crystal; method; length of lattice vector a [Å]; cell parameter along the b axis [Å]; cell parameter along the c axis [Å]; ∠(a, c) [deg]; observed
monoclinic CdSiO₃; r²SCAN; 6.978; 7.278; 15.083; 94.84; a = 6.946, b = 7.256, c = 15.07 Å (on the paper's own axes)